First-principles data

We ran r2SCAN+rVV10 on C$_{2}$F$_{4}$ (P2$_{1}$/c, no. 14) and found that its formation energy per atom is -1.27 eV/atom.
We ran DFT (r2SCAN) on Co$_{5}$Ti$_{3}$ (Cmmm, no. 65) (NSP calculation) and found that its formation energy per atom is -0.19 eV/atom.
We ran r2SCAN+D4 on Ge$_{2}$S$_{5}$Sb$_{2}$ (P-3m1, no. 164) and found that its formation energy per atom is -0.18 eV/atom.
When AsNdOZn (P4/nmm, no. 129) is calculated with r2SCAN+rVV10, the formation energy per atom is -2.02 eV/atom.
We ran DFT (r2SCAN) on YMg2Cu9 (P63/mmc) and found that its formation energy per atom is -0.17 eV/atom.
We ran hybrid DFT (HSE06) on N$_{6}$Sr$_{5}$Ti$_{2}$ (P-1, no. 2) and found that its formation energy per atom is -1.13 eV/atom.
When PdTlY (P-62m, no. 189) is calculated with DFT (r2SCAN), the formation energy per atom is -0.73 eV/atom.
We ran DFT (r2SCAN) on ZnRh2O4 (Fd-3m) and found that its formation energy per atom is -1.15 eV/atom.
When Cs$_{2}$F$_{7}$U (P2$_{1}$/c, no. 14) is calculated with r2SCAN+rVV10, the formation energy per atom is -3.55 eV/atom.
We ran r2SCAN+rVV10 on AlAsGa$_{2}$Te$_{3}$ (Pc, no. 7) and found that its formation energy per atom is -0.43 eV/atom.
When IrOsSc$_{2}$ (Fm-3m, no. 225) is calculated with DFT (r2SCAN), the formation energy per atom is -0.77 eV/atom.
We ran r2SCAN+rVV10 on As$_{3}$Ge$_{2}$Si (C2/m, no. 12) and found that its formation energy per atom is -0.07 eV/atom.
We ran DFT (r2SCAN) on Dy2SnSe (I41/amd) and found that its formation energy per atom is -1.47 eV/atom.
We ran r2SCAN+U+rVV10 on Ruddlesden-Popper O$_{4}$Sr$_{2}$Ti and found that its formation energy per atom is -3.39 eV/atom. Measurements on O4Sr2Ti (I4/mmm) find a formation enthalpy of -2288 kJ/mol (298 K, Kubaschewski's thermochemical tables).
When Sc3Co (Cmcm) (no spin) is calculated with DFT (r2SCAN), the formation energy per atom is -0.11 eV/atom.
We ran r2SCAN0 on Al$_{16}$Ba$_{7}$O$_{32}$Y (P1, no. 1) and found that its formation energy per atom is -3.35 eV/atom.
When AgZn2AlSe4 (I-42m) is calculated with r2SCAN+rVV10, the formation energy per atom is -0.76 eV/atom.
When Au$_{3}$Pu (Cmcm, no. 63) is calculated with DFT (r2SCAN), the formation energy per atom is -0.54 eV/atom.
We ran r2SCAN+rVV10 on AlGaN$_{2}$ (Pna2$_{1}$, no. 33) and found that its formation energy per atom is -1.19 eV/atom.
We ran r2SCAN+rVV10 on ScAu2In (Fm-3m) and found that its formation energy per atom is -0.69 eV/atom.
When Al$_{6}$BC$_{18}$Ti$_{24}$ (P-62m, no. 189) (NSP calculation) is calculated with DFT (r2SCAN), the formation energy per atom is -0.87 eV/atom.
When AsC$_{8}$La$_{8}$Zn$_{7}$ (Cm, no. 8) is calculated with DFT (r2SCAN), the formation energy per atom is -0.44 eV/atom.
We ran DFT (r2SCAN) on C$_{2}$HfN$_{4}$Zr$_{5}$ (C2/m, no. 12) (NSP calculation) and found that its formation energy per atom is -1.67 eV/atom.
When Au$_{2}$Pt (P-3m1, no. 164) is calculated with DFT (r2SCAN), the formation energy per atom is 0.01 eV/atom.